Computed values

Crystal & Symmetry & Theory & Bulk modulus [GPa] & experimental value \\
\hline
MgZnCdO3 & P1 & MACE-MPA-0+D3(BJ) (machine-learned potential) & 110 & - \\
trigonal Hf$_3$ZrCN$_3$ & No. 156 & PBEsol & 263 & - \\
LiHfIrGe & F-43m & BEEF-vdW & 151 & - \\
cubic ZrPtZn$_2$ intermetallic & No. 216 & PET-OMAD-S (machine-learned potential) & 146 & - \\
monoclinic scandium gallium aluminum nitride ScGaAl$_2$N$_4$ & No. 10 & r2SCAN & 247 & - \\
Ag2SeI4 & I4/m & optB88-vdW & 16 & - \\
cubic lanthanum palladium antimonide LaPdSb & No. 216 & PET-OMat-S (machine-learned potential) & 75 & - \\
cubic Nb$_6$PdAu intermetallic & No. 200 & PBEsol & 202 & - \\
tetragonal niobium vanadium oxide NbVO$_5$ & No. 129 & CHGNet 0.3.0 (machine-learned potential) & 63 & - \\
rhombohedral magnesium cadmium mercury telluride MgCd$_3$HgTe$_5$ & No. 160 & PBEsol & 40 & - \\
Cu4Ge2SeSTe4 & Cm & PET-OMAD-S (machine-learned potential) & 60 & - \\
CuAu-ordered CuGaS2 & P-4m2 & PET-OMAD-S (machine-learned potential) & 84 & CuGaS2 (I-42d): bulk modulus = 97 GPa \\
W4NiGaC2 & P-6m2 & MACE-MPA-0 (machine-learned potential) & 258 & - \\
tetragonal MgSc$_2$Zn intermetallic & No. 99 & MACE-MPA-0 (machine-learned potential) & 50 & - \\
tetragonal beryllium thallium aluminum selenide BeTlAlSe$_4$ & No. 82 & PET-OMAD-S (machine-learned potential) & 42 & - \\
trigonal scandium aluminum silicide ScAl$_2$Si$_2$ & No. 164 & r2SCAN & 88 & - \\